Simulation summary

When PtSnS$_4$ (space group C2/m, #12) is calculated with PBE+D3(BJ), the mean distance from the S site to its 3 nearest neighbours is 2.487 Å.
When Li2Cr6AgO12 (space group P-3) is calculated with PBE+U, the formation energy is -2.1 eV/atom.
When Ge$_5$Sn$_7$ (space group Pmm2, #25) is calculated with GGA-PBEsol, the volume is 30 Å³/atom.
When L10 FeNi (space group P4/mmm, #123) is calculated with r2SCAN meta-GGA, the magnetic moment is 1.7 μB/atom. Experiment gives FeNi (alloy, Fm-3m) a saturation moment per atom of 1.64 μB (magnetic induction).
We ran rVV10 on Sn$_5$CdSe$_6$ (space group Cmm2, #35) (uniaxial strain ε = +1% along [010]) and found that its longest distance from Cd to its first shell of neighbours is 2.736 Å and its mean transverse strain is -0.395 %.
When VWO$_4$ (space group P2$_1$/c, #14) is calculated with GGA-PBE, the formation energy is -2.1 eV/atom.
When CrCoO$_3$ (space group R3c, #161) is calculated with PBE+U, the formation energy is -1.8 eV/atom.
When a 2D sheet of CrCoCl$_6$ (uniaxially strained by +1% along a shortest lattice vector) is calculated with GGA-PBEsol, the electron affinity is 5.4 eV.
When Si$_2$CGe (space group P3m1, #156) (-3.6% strain along the [0001] axis, no transverse cell relaxation) is calculated with GGA-PBEsol, the density of states within about 0.2 eV of the Fermi level is 0.241 states/eV per atom, the mean Fermi velocity is 5.443 10⁵ m/s, the energy relative to the unstrained cell is 18.18 meV/atom and the uniaxial stress, positive in tension is -11.11 GPa.
When a 2D sheet of InBiS$_3$ is calculated with MACE-MPA-0 (machine-learned potential), the lowest optical phonon at the zone centre (negative if imaginary) is 28.78 cm⁻¹.
When Ga$_2$Ca (space group Fd-3m, #227) is calculated with r2SCAN meta-GGA, the bulk modulus is 57 GPa.
When ordered BaHf$_{0.5}$Zr$_{0.5}$O$_3$ (space group P4/mmm, #123) is calculated with WC, the volume is 15 Å³/atom.
We ran GW (G0W0@PBEsol) on 2H-germanium carbide (3 GPa) and found that its calculated smallest direct gap is 4.073 eV.
When Sn$_2$SiGe$_3$ (space group P3m1, #156) is calculated with PET-MAD-S 1.6 (machine-learned potential), the volume is 26 Å³/atom.
When phosphorus(V) fluoride (PF$_5$) (space group P6$_3$/mmc, #194) ([1-100], [0001] shear strain component = +6.75%) is calculated with r2SCAN+D3(BJ), the calculated smallest direct gap is 8.460 eV.
When ordered LuIn$_{0.5}$Ga$_{0.5}$O$_3$ (space group P-6m2, #187) is calculated with GGA-PBE (remark: doubtful: it includes the strain energy of another functional's geometry), the formation energy is -2.5 eV/atom.
We ran rigid-ion Morse (force field) on anatase-type zirconium oxide and found that its energy relative to the P21/c structure is 43.11 meV/atom.
When hafnium diselenide (HfSe$_2$) (space group I-42d, #122) is calculated with GGA-PBE, the density is 5.231 g/cm³, the mean distance to the nearest neighbour is 2.531 Å, the lattice constant a is 6.261 Å, the lattice constant c is 10.90 Å and the mean distance from the Hf site to its 4 nearest neighbours is 2.531 Å. Measurements on HfSe2 (P-3m1) find a density of 7.46 g/cm³.
When MoZrC$_2$ (space group P4/mmm, #123) is calculated with GGA-PBEsol, the density is 7.761 g/cm³, the mean distance to the nearest neighbour is 2.230 Å, the lattice constant a is 3.183 Å, the lattice constant c is 4.460 Å and the mean distance from the Zr site to its 6 nearest neighbours is 2.244 Å.
We ran rev-vdW-DF2 on GeTiO3 (space group P4mm) and found that its hole mass (harmonic mean over directions) is 0.642 m_e.
We ran GGA-PBE on CaIrO3 (space group Cmcm) and found that its spin polarisation near the Fermi level is -23.86 % and its largest spin moment on one atom is 0.346 μB.
When SnPtS3Se (space group P3m1) (+1.6% biaxial strain in the (0001) plane) is calculated with GLLB-SC, the calculated smallest direct gap is 1.517 eV.
When B$_6$PN$_5$ (space group P31m, #157) is calculated with GFN1-xTB (tight binding), the volume is 7 Å³/atom.
We ran DFT-LDA on SiC (space group R-3m) (remark: without LO-TO splitting) and found that its highest zone-center phonon is 922 cm-1. Measurements on SiC (3-layer polytype, F-43m) find a highest zone-centre phonon of 795 cm⁻¹ (Raman).